Computed values

Q: What does DFT (LDA) give for AgLi2LaP2 (P-3m1)?
A: The formation energy is -0.86 eV/atom.

Task: estimate the PET-OMat-S (machine-learned potential) result for hexagonal MgPrZn (P-62m).
Answer: bulk modulus 46 GPa

Q: What does SCAN give for BaPdInSn (R3m) (remark: doubtful: it includes the strain energy of another functional's geometry)?
A: The formation energy is -0.70 eV/atom.

Task: estimate the GAM result for monoclinic ordered In1.5Ga0.5NAs (Cm) (+1% biaxial strain parallel to (010)).
Answer: lowest optical phonon at the zone centre (negative if imaginary) 54.61 cm⁻¹

Task: estimate the SevenNet-l3i5 (machine-learned potential) result for trigonal barium zinc oxide (P3_121).
Answer: formation energy -2.03 eV/atom

Q: What does HSE12s give for orthorhombic In4N3As (Pmm2)?
A: The density of states within about 0.2 eV of the Fermi level is 0.076 states/eV per atom.

Task: estimate the hybrid DFT (HSE06) result for CrB-type tungsten monoboride.
Answer: density of states within about 0.2 eV of the Fermi level 0.322 states/eV per atom and mean Fermi velocity 7.680 10⁵ m/s

Task: estimate the HSEsol result for rhombohedral Hf2Mn3Ir (R-3m) (-3% biaxial strain parallel to (11-20)) (remark: not the ground state).
Answer: density of states within about 0.2 eV of the Fermi level 0.341 states/eV per atom, spin polarisation near the Fermi level 15.22 % and largest spin moment on one atom 3.584 μB

Q: What does MS-B86bl give for orthorhombic Ba2PbF6 (Immm)?
A: The volume is 19.7 Å³/atom.

Q: What does SCAN+rVV10 give for AgAlTe2 (Pmn21) (+0.8% biaxial strain in the (100) plane)?
A: The volume is 30.4 Å³/atom.
When unstrained AgAlTe2 (I-42d) is measured, the volume is 29.31 Å³/atom (diffraction).

Q: What does PET-OMat-S (machine-learned potential) give for orthorhombic Al5NAs4 (Imm2) (remark: without LO-TO splitting)?
A: The highest zone-center phonon frequency is 631 cm-1.

Q: What does DFT (LDA) give for WMoIrCo (Pmmm) (+2.4% biaxial strain in the (001) plane)?
A: The lowest optical phonon at the zone centre (negative if imaginary) is 117.5 cm⁻¹.